Comparing methods with experiment: lattice constant a

CsOsF6 (R-3). Measurements give 7.85 Å (powder XRD). Calculations give 8.123 Å with hybrid DFT (HSE06).

Rb2LiGaF6 (Fm-3m). In the lab it is 8.208 Å (powder, X-ray diffraction). Calculations give 8.15 Å with DFT (PBEsol) and 8.155 Å with DFT (r2SCAN).

LiCu2Ge (Fm-3m). Measurements give 5.892 Å (diffraction). Calculations give 5.831 Å with DFT (r2SCAN) and 5.812 Å with DFT (PBEsol).

gamma-Si3N4 (Fd-3m). In the lab it is 7.738 Å (spinel-type high-pressure modification). Calculations give 7.828 Å with rVV10, 7.711 Å with hybrid DFT (HSE06), 7.694 Å with DFT (LDA), 7.711 Å with PBE0, 7.73 Å with DFT (r2SCAN), 7.788 Å with DFT (PBE), 7.712 Å with r2SCAN+D4 and 7.767 Å with vdW-DF3-opt2.